DFT results

| Formula | Symmetry | Theory | Volume per atom [Å³ per atom] | expt. |
|---|---|---|---|---|
| FeIn₂CrO₆ | No. 146 | DFT-HSE06 | 11.1 | - |
| ordered Mg₀.₈Cd₀.₂Te | No. 119 | HSE06+D3 | 32.3 | - |
| NaPb | No. 123 | DFT-r2SCAN | 27.9 | NaPb (I41/acd): volume = 31.04 Å³/atom (diffraction) |
| Zn₇Sn(SH)₈Cl₈ | No. 1 | DFT-r2SCAN | 21.0 | - |
| Tl4Nb2S11 | C2 | DFT-r2SCAN | 28.6 | Tl4Nb2S11 (P-1): volume = 25.44 Å³/atom (diffraction) |
| BaRu₄P₃ | No. 123 | DFT-r2SCAN | 17.6 | - |
| Tl₂NbV₅O₁₆ | No. 11 | DFT-r2SCAN | 14.6 | - |
| Ta₂NiPt₃ | No. 47 | DFT-r2SCAN | 15.1 | - |
| DyIn₃O₆ | No. 206 | DFT-r2SCAN | 13.6 | - |
| KThMg2P2N | P4/nmm | r2SCAN+rVV10 | 21.1 | - |
| BiSeS | Cmc21 | vdW-DF-cx | 25.9 | - |
| Zn2SbN3 | Cc | r2SCAN+rVV10 | 12.8 | - |
| Rb₄Li₄Cu₂Ga₂Se₅S₃ | No. 5 | DFT-r2SCAN | 23.5 | - |
| ReN | No. 221 | DFT-r2SCAN | 11.0 | - |
| La₅ThAlGe₅ | No. 11 | DFT-PBEsol | 26.0 | - |
| TbCuSeS | No. 14 | DFT-HSE06 | 19.8 | - |